{"formula": "TaV2W3C3", "sg": "P3m1", "case": "on the lattice of TaNb2W3C3", "xc": "PBEsol", "calculated E_g [eV]": 0.0}
{"formula": "LaGaCO", "sg": "#166", "xc": "PBEsol", "remark": "doubtful", "average high-frequency dielectric constant": 10.02, "n_avg (long-wavelength limit, mean over directions)": 3.165}
{"formula": "wurtzite cadmium(II) sulfide", "xc": "DSH", "calculated E_g [eV]": 2.6, "experimental value": "band gap = 2.4 eV (295 K)"}
{"formula": "SiSSe", "sg": "#65", "xc": "LDA", "remark": "doubtful: it includes the strain energy of another functional's geometry", "E − E(C2/m) [meV/atom]": -3.42}
{"formula": "Na5Li3S4", "sg": "#6", "xc": "PBEsol", "V/N [Å^3/atom]": 19}
{"formula": "Cs2HgBr3Cl", "sg": "#8", "xc": "LDA", "remark": "doubtful: it includes the strain energy of another functional's geometry", "formation energy [eV/atom]": -1.5}
{"formula": "Mg2SnSiN4", "sg": "I-42m", "xc": "PBEsol+D3(BJ)", "direction-averaged hole mass m_h (harmonic mean) [m₀]": 1.345}
{"formula": "ScGa2AlN4", "sg": "P-42m", "case": "-2.4% biaxial strain in the (100) plane", "xc": "HSE06+BSE", "589 nm refractive index with excitonic contributions included": 2.536}
{"formula": "Hf3S2Se2Te2", "sg": "#156", "xc": "rVV10", "V/N [Å^3/atom]": 27}
{"formula": "RaAlInTe4", "sg": "#23", "case": "+1.2% uniaxial strain parallel to [100]", "xc": "PET-MAD-S 1.6 (machine-learned potential)", "V/N [Å^3/atom]": 39}
{"formula": "Li2MgGeTe4", "sg": "#82", "xc": "PBEsol0", "V/N [Å^3/atom]": 30}
{"formula": "ZnHg2Cu3", "sg": "#164", "xc": "HSE06", "calculated E_g [eV]": 0.0}
{"formula": "NbCu5", "sg": "#65", "xc": "r2SCAN", "N(E) within ~0.2 eV of E_F [states/eV per atom]": 0.369}
{"formula": "Mg4SnSb", "sg": "#123", "xc": "HSE06", "calculated E_g [eV]": 0.0}
{"formula": "Ca2Rh3Ni", "sg": "#166", "case": "-2% uniaxial strain parallel to [1-100]", "xc": "r2SCAN", "remark": "without LO-TO splitting", "maximum zone-center phonon frequency (no LO-TO splitting) [1/cm]": 263}
{"formula": "B2NSb", "sg": "#160", "xc": "r2SCAN", "V/N [Å^3/atom]": 12}
{"formula": "B2S2O9", "sg": "#5", "xc": "r2SCAN+D4", "V/N [Å^3/atom]": 10}
{"formula": "L21 MnFe2Ga", "xc": "LAK", "remark": "not the ground state", "V/N [Å^3/atom]": 14}
{"formula": "RbMgAsBr6", "sg": "P312", "xc": "r2SCAN", "remark": "doubtful", "direction-averaged hole mass m_h (harmonic mean) [m₀]": 5.725}
{"formula": "Ti4RuIrSi4", "sg": "C2/m", "xc": "r2SCAN", "N(E) within ~0.4 eV of E_F [states/eV per atom]": 0.687, "highest phonon frequency at q = 0 for the cell used in the calculation [1/cm]": 510.8, "mixing energy relative to Ti2IrSi2 and Ti2RuSi2 in the Immm structure [meV/atom]": -0.303}
{"formula": "2H-tungsten(IV) selenide", "sg": "#194", "xc": "vdW-DF", "V/N [Å^3/atom]": 23, "experimental value": "volume = 20.15 Å³/atom (diffraction)"}
{"formula": "In2Ga2AlAs5", "sg": "#44", "xc": "HSE06", "average electron effective mass [m₀]": 0.06}
{"formula": "V4FeW3", "sg": "#229", "case": "shear strain of +3.6% between the [110] and [001] directions", "xc": "r2SCAN", "avg. NN distance r_NN [Å]": 2.571, "shortest bond length from V to its first coordination sphere [Å]": 2.571, "largest V–ligand distance in the first coordination shell [Å]": 2.660}
{"formula": "Mg2Hg4SeS5", "sg": "#8", "xc": "PET-OMat-S (machine-learned potential)", "polycrystalline shear wave velocity [km s⁻¹]": 1.712, "Θ_D (elastic) [K]": 192.9}
{"formula": "CaMg5Se6", "sg": "C2/m", "case": "at 4 GPa", "xc": "r2SCAN", "lowest optical phonon frequency at Γ (imaginary shown as negative) [1/cm]": 107.5, "average high-frequency dielectric constant": 5.721, "n_avg (long-wavelength limit, mean over directions)": 2.392}
{"formula": "Ca6ZrSe8", "sg": "#225", "xc": "HISS", "calculated E_g (direct) [eV]": 2.955}
{"formula": "Li2TlAsSe4", "sg": "#121", "case": "with the lattice vectors of Li2TlAsS4", "xc": "HSE06", "avg. NN distance r_NN [Å]": 2.448, "average distance from the Se site to its first coordination shell [Å]": 2.299}
{"formula": "VSnS2Se2", "sg": "#164", "case": "under biaxial strain of +1% in the (0001) plane", "xc": "HSE06+D3(BJ)", "net magnetic moment μ [μB per atom]": 0.2}
{"formula": "W3MoC4", "sg": "#187", "xc": "HSE06", "calculated E_g [eV]": 0.0}
{"formula": "Zn3CdSSe2Te", "sg": "#1", "xc": "r2SCAN", "length of lattice vector a [Å]": 5.831, "unit-cell parameter b [Å]": 5.837, "lattice parameter c [Å]": 7.085, "ρ [g cm⁻³]": 5.269, "avg. NN distance r_NN [Å]": 2.444, "shortest bond length from Zn to its first coordination sphere [Å]": 2.353}
{"formula": "ScZrRuRh", "sg": "P4mm", "xc": "PBEsol", "VRH Poisson's ratio": 0.320, "longitudinal wave velocity of the polycrystalline aggregate [km s⁻¹]": 5.557, "polycrystalline shear wave velocity [km s⁻¹]": 2.861, "Θ_D (elastic) [K]": 374.0}
{"formula": "Sc2InYN4", "sg": "#10", "xc": "N12", "direction-averaged hole mass m_h (harmonic mean) [m₀]": 0.423, "polycrystalline shear modulus in the Voigt-Reuss-Hill approximation [GPa]": 122.5, "Young's modulus E in the Hill approximation [GPa]": 302.4, "VRH Poisson's ratio": 0.234, "longitudinal wave velocity of the polycrystalline aggregate [km s⁻¹]": 7.689}